{"compound": "AgRbC2", "space_group": "No. 123", "method": "DFT-HSE06", "calculated electronic band gap [eV]": 3.70}
{"compound": "ZrTiSi2Se2", "space_group": "P4mm", "method": "HSE12", "calculated electronic band gap [eV]": 0.00}
{"compound": "InCd2SbO6", "space_group": "No. 146", "system": "under uniaxial strain of +0.75% in the [0001] direction", "method": "DFT-HSE06", "calculated electronic band gap [eV]": 2.37}
{"compound": "SnAg3", "space_group": "No. 44", "method": "r2SCAN-L", "calculated electronic band gap [eV]": 0.00, "observed": "SnAg3 (Pmmn): band gap 0 eV (a metal, no gap)"}
{"compound": "SnGeSeTe", "space_group": "Pmmm", "system": "at 2 GPa", "method": "rSCAN", "calculated electronic band gap [eV]": 0.00}
{"compound": "BiCaCsBr6", "space_group": "No. 163", "method": "DFT-r2SCAN", "calculated electronic band gap [eV]": 4.12}
{"compound": "HfCaN2", "space_group": "No. 74", "system": "P-1-ordered", "method": "DFT-HSE06", "remark": "doubtful", "calculated electronic band gap [eV]": 0.25}
{"compound": "GaTaO4", "space_group": "P1", "method": "vdW-DF-C09", "calculated electronic band gap [eV]": 2.81, "observed": "GaTaO4 (P2/c): band gap 4.61 eV (powder, diffuse reflectance)"}
{"compound": "Pt4CoFe3", "space_group": "No. 12", "method": "DFT-PBEsol", "calculated electronic band gap [eV]": 0.00}
{"compound": "Sn4Cu2NbZr", "space_group": "No. 35", "system": "P4mm-ordered", "method": "DFT-HSE06", "calculated electronic band gap [eV]": 0.00}
{"compound": "ZrSnO4", "space_group": "Pmmm", "method": "r2SCAN50", "calculated electronic band gap [eV]": 7.28}
{"compound": "Ga4TeSeS2", "system": "two-dimensional structure, uniaxially strained by +1.5% along a shortest lattice vector, transverse dimensions unchanged", "method": "HSE06+D3(BJ)", "calculated electronic band gap [eV]": 2.44}
{"compound": "Al7PAs2Sb4", "space_group": "R3m", "system": "at 6 GPa", "method": "r2SCAN+D4", "calculated electronic band gap [eV]": 0.68}
{"compound": "L12 GaFe3", "system": "under uniaxial strain of -1% in the [110] direction", "method": "DFT-HSE06", "calculated electronic band gap [eV]": 0.00}
{"compound": "GaAs5", "space_group": "Cc", "system": "at 4 GPa", "method": "HSE06+D3(BJ)", "calculated electronic band gap [eV]": 0.00}
{"compound": "Pt4Pd", "space_group": "No. 12", "system": "under 12 GPa pressure", "method": "DFT-r2SCAN", "calculated electronic band gap [eV]": 0.00}
{"compound": "FeKO3", "space_group": "No. 148", "method": "DFT-r2SCAN", "calculated electronic band gap [eV]": 1.41}
{"compound": "AlPd4", "space_group": "No. 87", "system": "same cell size and shape as Ni4Al", "method": "LAK", "calculated electronic band gap [eV]": 0.00}
{"compound": "ZnTa3N", "space_group": "No. 63", "system": "under 6 GPa pressure", "method": "HISS", "calculated electronic band gap [eV]": 0.00}
{"compound": "H6InGaN2F6", "space_group": "No. 8", "system": "(001) in-plane biaxial strain of -1%", "method": "mBJ", "calculated electronic band gap [eV]": 7.83}
{"compound": "V2Ta2Si4As3P", "space_group": "No. 107", "method": "r2SCAN+SOC", "calculated electronic band gap [eV]": 0.00}
{"compound": "Li2MgSiS4", "space_group": "No. 1", "method": "B3LYP", "calculated electronic band gap [eV]": 3.85}
{"compound": "Ga4AuPt3Sr2", "space_group": "No. 115", "method": "DFT-HSE06", "calculated electronic band gap [eV]": 0.00}
{"compound": "Hg3Mg2S4Se", "space_group": "No. 119", "method": "DFT-HSE06", "calculated electronic band gap [eV]": 1.47}
{"compound": "Mg6Si2NF", "space_group": "No. 225", "system": "(111) in-plane biaxial strain of -1.6%", "method": "DFT-HSE06", "calculated electronic band gap [eV]": 0.00}
{"compound": "ZnGaF5", "space_group": "Immm", "system": "+3% uniaxial strain along [100], other dimensions held", "method": "DFT-PBEsol", "calculated electronic band gap [eV]": 3.61}
{"compound": "Pb2SnS3", "space_group": "Amm2", "method": "DFT-HSE06", "calculated electronic band gap [eV]": 1.25}
{"compound": "BaAu3Cu2", "space_group": "P6/mmm", "method": "PBEsol+SOC", "calculated electronic band gap [eV]": 0.00}
{"compound": "V2Pd3Pt3", "space_group": "Pmmm", "method": "DFT-r2SCAN", "calculated electronic band gap [eV]": 0.00}
{"compound": "GaInB2N4", "space_group": "No. 156", "method": "vdW-DF", "calculated electronic band gap [eV]": 0.59}
{"compound": "Hf3B2N", "space_group": "No. 164", "system": "under uniaxial strain of +1.2% in the [0001] direction", "method": "DFT-PBEsol", "calculated electronic band gap [eV]": 0.00}
{"compound": "ZrHgCu2S2Te2", "space_group": "No. 5", "system": "under uniaxial strain of -1.5% in the [001] direction", "method": "revPBE0", "calculated electronic band gap [eV]": 1.68}